Calculated properties

Formula, Space group, Method, Remark, Formation energy [eV per atom], experiment
NaBaP3O9, P212121, DFT (LDA), -, -2.74, -
cotunnite-type CaH2, -, DFT-PBEsol, -, -0.63, formation enthalpy = -189 kJ/mol (298.15 K)
AuI, #138, DFT-PBEsol, -, 0.01, "formation enthalpy = 0 eV/atom (powder, 298.15 K, evaluated thermochemical table)"
Pb2V3O18Se5, #62, "HSE06, corrected for spin-orbit coupling", -, -1.41, -
rock-salt ZrC, Fm-3m, "BEEF-vdW, with its ensemble's spread", -, -0.85, formation enthalpy = -45 kcal/mol (NaCl type)
Cu6Sn5, C2/c, BLYP, -, 0.09, "formation enthalpy = -77.4 kJ/mol (η', 298 K)"
Sc2Al, P63/mmc, r2SCAN+D3, -, -0.38, -
MgAgAs-type PdErSb, -, rVV10, -, -1.03, -
tetragonal BiOBr, -, PBE+D3, -, -1.19, formation enthalpy = -297 kJ/mol
Ru2CeSi2, #139, HSEsol, -, -1.09, -
scheelite-type BaMoO4, I41/a, HSE06+D3, -, -2.58, "formation enthalpy = -370 kcal/mol, or -2.67 eV/atom (298 K)"
CsSCN, #62, SCAN, -, -0.56, "formation enthalpy = -0.542 eV/atom (298 K, thiocyanate)"
VPbO3Cl, #62, "r2SCAN, corrected for spin-orbit coupling", -, -2.03, -
half-Heusler BiPdEr, -, SCAN, -, -1.09, -
P2Se5, P21/c, HSEsol, -, -0.04, -
PbLi2GeS4, #121, rev-vdW-DF2, -, -0.88, -
HfAg, P4/nmm, RPBE, -, -0.10, -
Li3N, #191, "PET-MAD (a learned potential that was trained on r2SCAN), at its own relaxed structure and not DFT's", -, -0.45, formation enthalpy = -164.6 kJ/mol (298 K)
MnPSe3, #148, r2SCAN+D3, D3 may have made this false, -0.53, -
MnV2O4, Fd-3m, r2SCAN+rVV10, -, -2.52, -
monazite-type CrSrO4, -, DFT-HSE06, -, -2.21, "formation enthalpy = -1435 kJ/mol, or -2.479 eV/atom (monoclinic)"
alpha-MnSO4, -, RPBE, -, -1.29, "formation enthalpy = -254.6 kcal/mol (298 K, evaluated from literature data)"
Cu3Ba2O4Cl2, #139, BLYP, -, -1.66, -
L12 Fe3Pt, Pm-3m, DFT-PBEsol, -, -0.01, -
CdDyCsSe3, #63, rev-vdW-DF2, -, -1.39, -
ZrSiS, #129, r2SCANh, -, -1.39, -
β-RuP4, -, r2SCANh, -, -0.58, -
MnCo2Ge, #225, revTPSS, -, -0.35, "formation enthalpy = -126.4 kJ/mol, or -0.3275 eV/atom (powder, 298 K, high-temperature direct synthesis calorimetry)"
SbF3, #40, r2SCAN+rVV10, -, -2.51, "formation enthalpy = -915.5 kJ/mol (orthorhombic, 298 K)"
Mn2Mo3O8, P63mc, optB86b-vdW, -, -1.96, -
PbTl4Te3, #140, DFT-HSE06, -, -0.38, -
orthorhombic K2SO4, -, HSE06+D3, -, -2.06, "formation enthalpy = -1437.8 kJ/mol, or -2.1288 eV/atom (arcanite, 298 K)"